First-principles data

[r2SCAN] trigonal CaIr2O6 (2-1-12) [#162]: surface energy = 1.08 J/m²
[r2SCAN+rVV10] orthorhombic Hf4N [#64]: formation energy = -0.89 eV per atom
[r2SCAN] TaFeAs [Pnma], (111) surface: work function = 4.31 eV
[Boltzmann equation in r2SCAN+U] monoclinic Ba2SrY2Cu2PtO10 [#12] (remark: without scattering by spins): ratio of the best direction's lattice thermal conductivity to the worst's at 300 K by the Boltzmann equation in r2SCAN+U = 1.51, lattice thermal conductivity in its worst direction at 300 K by the Boltzmann equation in r2SCAN+U = 2.92 W/(m K), mean lattice thermal conductivity at 300 K by the Boltzmann equation in r2SCAN+U = 3.85 W/(m K), mean lattice thermal conductivity in r2SCAN+U at 300 K in grains of 50 nm = 2.5 W/(m K)
[r2SCAN+U] Pb2V3O9 [Cc]: largest atomic moment = 0.71 μB, magnetisation = 0.00 T, lead of parallel spins over the best other order = -1 meV per magnetic atom
[r2SCAN] hR24-tungsten triboride: bulk modulus = 300 GPa
[PBEsol] full-Heusler Ni2HfSn: volume = 14.9 Å³ per atom [experimental value: volume 15.19 Å³/atom (diffraction)]
[r2SCAN] Sc2Si2O7 [P21/m]: lattice thermal conductivity in its best direction at 300 K by the Boltzmann equation in r2SCAN = 5.10 W/(m K)
[vdW-DF3-opt2] NbTe2 [P63mc]: volume = 26.1 Å³ per atom [experimental value: NbTe2 (C2/m): volume 26.20 Å³/atom (diffraction)]
[MPB, on r2SCAN with the gap of HSE06] KNaLaNbO5 [P4/nmm]: shortest wavelength at which a waveguide's dispersion is anomalous = 660 nm
[r2SCAN+rVV10] orthorhombic Sc2SeS2 [#43], NSP calculation: volume = 21.9 Å³ per atom
[r2SCAN] cubic YSn3 (110): surface energy = 0.50 J/m²
[r2SCAN+rVV10] tetragonal Li2HfP2 [#115]: formation energy = -0.80 eV per atom
[r2SCAN+U] delafossite copper aluminum oxide [#166]: calculated least direct gap = 3.47 eV
[r2SCAN+rVV10] tetragonal TiSnO4 [#109]: volume = 11.2 Å³ per atom
[r2SCAN] Al5Te4Se4 [F-43m]: net magnetic moment = 0.00 μB per atom
[r2SCAN] orthorhombic BaIn2O4 [#62]: electronic permittivity = 4.42
[r2SCAN] tetragonal V5Ge2B [#140]: density = 6.88 g/cm³, energy above competing phases = 49 meV/atom, cohesive energy = 5.16 eV/atom, states at Fermi level = 0.54 per eV per atom
[r2SCAN] rhombohedral Y2Ir3Al [#166]: formation energy = -0.98 eV per atom
[r2SCAN] trigonal KIr2O6 [#162] (remark: the magnetic order is undecided): largest atomic moment = 0.19 μB, magnetisation = 0.00 T, size of the spin polarisation at Fermi level = 0.00 %, lead of parallel spins over the best other order = -1 meV per magnetic atom
[r2SCAN] tetragonal Ag2MgSiTe4 [#121]: shear modulus = 14 GPa, Young's modulus = 38 GPa
[r2SCAN+rVV10] orthorhombic In2AlN3 [#36]: density = 6.09 g/cm³, cohesive energy = 4.49 eV/atom
[HSE06] orthorhombic HgNb2O6 [#60]: net magnetic moment = 0.00 μB per atom
[r2SCAN] orthorhombic Ca2VO3 [#71]: shear modulus = 82 GPa, Young's modulus = 202 GPa